First-principles data

crystal, space group, case, theory, remark, result, experiment
WPbCaO6, #149, -, HLE17, doubtful, hole effective mass m_h* harmonically averaged over directions 4.432 m0, -
CuPt3, #139, -, r2SCAN meta-GGA, -, D(E) averaged from about 0.2 eV below to about 0.2 eV above E_F 1.199 states/eV per atom; average Fermi velocity 2.701 10⁵ m/s, -
CuSi2P3, #44, "-3% biaxial strain parallel to (100), zero out-of-plane strain", revPBE0, -, theoretical bandgap energy 0.80 eV, -
In2SbSe, P4/mmm, -, TM, -, formation energy -0.27 eV/atom, -
Al5Hf, #65, uniaxial [001] strain of -1%, WC+SOC, -, D(E) averaged from about 0.2 eV below to about 0.2 eV above E_F 0.519 states/eV per atom, -
Pb3SnF4Br4, #8, -, rVV10, -, bulk modulus B 24 GPa, -
ScLiSeTe, #160, -, r2SCAN meta-GGA, -, V/N 23.3 Å³/atom, -
InCu4Lu, #216, +1.2% biaxial strain parallel to (001), DFT (PBEsol), -, D(E) averaged from about 0.2 eV below to about 0.2 eV above E_F 0.114 states/eV per atom; strain-induced change in total energy 2.592 meV atom⁻¹; mean in-plane stress (negative in compression) 2.319 GPa, -
HfNi2Cu3, Cmmm, -, HSE06 hybrid DFT, -, V/N 13.2 Å³/atom, -
BiSBr, #11, -0.8% biaxial strain parallel to (100), SCAN+rVV10, -, V/N 30.4 Å³/atom, unstrained BiSBr (Pnma): volume 26.00 Å³/atom (diffraction)
AlRhF6, R-3, -1.5% uniaxial strain along [1-100], r2SCAN meta-GGA, -, avg. transverse strain ε_T 0.249 %, -
orthorhombic CuGeO3, -, +1% biaxial strain parallel to (001), optB86b-vdW+U, not the ground state, highest spin magnetic moment among all atomic sites 0.762 Bohr magnetons, -
In2HgCu2Se5, #8, -, HSE06 hybrid DFT, -, average electron effective mass 0.06 m0, -
Ir2LaB2N, #139, uniaxial [001] strain of +0.8%, DFT (PBEsol), -, D(E) averaged from about 0.2 eV below to about 0.2 eV above E_F 0.199 states/eV per atom; strain-induced change in total energy 0.622 meV atom⁻¹; uniaxial stress σ (positive in tension) 2.004 GPa, -
AlTi5C2, #187, -, DFT (PBEsol), -, V/N 13.7 Å³/atom, -
MoTa5, #123, -, DFT-LDA, -, D(E) averaged from about 0.4 eV below to about 0.4 eV above E_F 1.155 states/eV per atom, -